DFT results

1. HfSnS4 (hafnium tin sulfide) (P-3m1, No. 164), cell parameters taken from HfTiS4: r2SCAN+D3(BJ) average nearest-neighbor distance 2.521 Å, mean Sn-site bond distance (CN = 6) 2.529 Å
2. Ru3NiAl6 (Amm2): PBEsol calculated energy band gap 0.00 eV
3. RaMnSO6 (P312, No. 149), at 6 gigapascals: HSE12s maximum local spin moment 3.029 μ_B
4. MoCu2 intermetallic (I4/mmm, No. 139): PBEsol+DMFT maximum PM-phase persistent d-shell moment 0.136 μ_B, max. d-shell μ_inst 1.770 μ_B, m*/m_band 1.094
5. Fe5Al3 intermetallic (Im-3m, No. 229), biaxial ε∥ = -1%, (001) plane: MEAM (force field) cell volume per atom 12.3 A^3/atom
6. Cd2Be3Te5 (cadmium beryllium telluride) (I-4m2, No. 119): r²SCAN cell volume per atom 27.3 A^3/atom
7. HoTeH (P-6m2, No. 187): PBEsol (remark: not the ground state) crystallographic density Dx 8.773 g/cm³, average nearest-neighbor distance 2.533 Å, unit cell dimension a 3.913 Å, lattice constant c 4.189 Å, mean Te-site bond distance (CN = 12) 3.081 Å; vs experimental value: a = 3.981 Å
8. ZnPbTi4N2 (zinc lead titanium nitride) (P-6m2, No. 187): optB88-vdW cell volume per atom 14.3 A^3/atom